Q: What does r2SCAN meta-GGA give for the (100) face of Cu2Cr3IrSe8 [P4_332, cubic] (remark: on (100), next to Ir and Se)?
A: The E_FS(H2 dissociation, adjacent fragments, r²SCAN) is -0.32 eV.

Task: estimate the r2SCAN+D4 result for the (0001) surface of Bi20Se3 [P-3m1].
Answer: E_surf 0.22 J/m²

Q: What does an estimate of Ce³⁺'s light (PBEsol ΔSCF and a learned potential's force constants, scaled to measurement) give for RbYSiS4 [P2_1, monoclinic]?
A: The estimated photon energy of 5d → 4f emission from trivalent cerium is 2.64 eV.

Task: estimate the r2SCAN+rVV10 result for the (110) face of orthorhombic ZnSiN2.
Answer: E_surf 2.33 J/m²

Q: What does r2SCAN meta-GGA give for W2NiPt3 [Pmmm]?
A: The shear elastic modulus is 138 GPa and the elastic modulus is 359 GPa.

Task: estimate the r2SCAN meta-GGA result for Cs2Cu2TeS [Pmmn].
Answer: volume per atom 35.9 Å³ per atom

Task: estimate the r2SCAN meta-GGA result for Ti3MoN4 [I-43m, cubic].
Answer: shear elastic modulus 172 GPa and elastic modulus 433 GPa

Task: estimate the r2SCAN meta-GGA result for wurtz-stannite Li2CdSnS4.
Answer: enthalpy of formation -1.02 eV atom⁻¹

Q: What does r2SCAN+rVV10 give for a neutral Zn-site vacancy in Bi2ZnTe2S2 [R-3m, rhombohedral]?
A: The change in total cell magnetization due to one vacancy is 0.00 μ_B.

Task: estimate the r2SCAN meta-GGA result for the (100) face of V5Mn4Fe2 [I4/mmm, tetragonal].
Answer: E_surf 2.37 J/m²

Q: What does DD-RSH-CAM with spin-orbit coupling give for Sr2Ag2SeSF2 [R3m, rhombohedral]?
A: The computed difference between the lowest direct and fundamental band gaps (E_dir − E_g) in DD-RSH-CAM is 0.00 eV.

Q: What does PET-OMat corrected by r2SCAN, by classical dynamics give for Ag3Ti4S8 [R3m, rhombohedral] (element: Ag, temperature: 600, vacancies: 0)?
A: The log D_tr (or upper bound) for Ag in the ideal lattice at T = 600 K is -4.72 log₁₀ of cm²/s and the activation energy for Ag diffusion in the perfect crystal from MD with a DFT-corrected potential is 0.16 eV.

Q: What does r2SCAN meta-GGA give for TiNiB3 [Cmcm, orthorhombic]?
A: The enthalpy of formation is -0.72 eV atom⁻¹.

Task: estimate the r2SCAN+rVV10 result for GaSbO4 [P-42_1m, tetragonal].
Answer: mass density 6.62 g/cm3, energy above the convex hull of competing phases -106 meV atom⁻¹ and cohesive energy E_c 4.74 eV atom⁻¹
In the lab, GaSbO4 (tetragonal, P42/mnm) shows a density of 6.57 g/cm³.

Task: estimate the r2SCAN+rVV10 result for KBeAs [P63/mmc].
Answer: volume per atom 22.3 Å³ per atom

Q: What does the study of adsorption in HSE06+D4 (starting from r2SCAN's structures) give for the (010) face of AgCuZnSiS4 [Pc, monoclinic] (slab: large)?
A: The energy of adsorption of CO from the D4-corrected HSE06 hybrid functional is -0.57 eV.

Q: What does r2SCAN meta-GGA give for La2O2Te [P-3m1, trigonal]?
A: The computed bandgap energy is 1.52 eV.

Q: What does r2SCAN meta-GGA give for Li2AgSbS4 [I-42m, tetragonal]?
A: The magnetic moment per atom is 0.00 Bohr magnetons per atom.

Q: What does r2SCAN+rVV10 give for NaBiTiO4 [P2/c, monoclinic]?
A: The minimum splitting between the top two valence bands near the VBM is 0.06 eV, the lowest hole effective mass in any crystal direction is 0.78 m_0, the energy separation between the VBM and the opposite-spin valence band edge is 0.00 eV and the splitting between the top two valence bands at the VBM is 0.37 eV.

Task: estimate the r2SCAN+rVV10 result for NbMoS [P4/nmm, tetragonal].
Answer: volume per atom 16.5 Å³ per atom

Task: estimate the r2SCAN meta-GGA result for LuZrBe2Si2 [P-3m1].
Answer: magnetic moment per atom 0.00 Bohr magnetons per atom

Task: estimate the r2SCAN meta-GGA result for PtAl7F24 [P-1, triclinic] (remark: the magnetic order is undecided).
Answer: max. atomic moment 0.57 μ_B, magnetization 0.03 T and E(lowest non-FM order) − E(FM) 0.0 meV per magnetic atom

Task: estimate the r2SCAN meta-GGA result for NiIn2 [Fddd, orthorhombic].
Answer: bulk modulus 95 GPa

Q: What does HSE06 hybrid DFT give for Rb(HNO3)3(NO3) [P6_3, hexagonal]?
A: The computed bandgap energy is 5.44 eV.

Task: estimate the r2SCAN meta-GGA result for TiRuO4 [Cmmm].
Answer: bulk modulus 252 GPa

Task: estimate the r2SCAN meta-GGA result for AgCd2AlO4 [I-42m, tetragonal].
Answer: volume per atom 14.3 Å³ per atom

Task: estimate the r2SCAN meta-GGA result for BaCa3Mg8N8 [P-3m1, trigonal].
Answer: shear elastic modulus 72 GPa and elastic modulus 177 GPa

Q: What does r2SCAN meta-GGA give for MgPtTe [F-43m, cubic]?
A: The volume per atom is 21.4 Å³ per atom.

Task: estimate the HSE06, as a correction to r2SCAN+rVV10 result for the (010) surface of Cd4(NO3)F7 [Pcca].
Answer: ionization energy I from DFT-HSE06 9.52 eV and HSE06 electron affinity of the most stable surface 5.98 eV

Task: estimate the r2SCAN meta-GGA result for the (0001) face of KPa2ScP4 [R-3m, rhombohedral] (differently terminated).
Answer: E_surf 0.81 J/m²

Q: What does r2SCAN+rVV10 give for La12CoNi9Ir2Al12 [Pm, monoclinic]?
A: The mass density is 6.87 g/cm3, the energy above the convex hull of competing phases is 37 meV atom⁻¹, the cohesive energy E_c is 4.98 eV atom⁻¹ and the DOS at the Fermi level is 0.31 per eV per atom.

Task: estimate the r2SCAN meta-GGA result for Sr10GaGe5 [I422, tetragonal].
Answer: volume per atom 33.4 Å³ per atom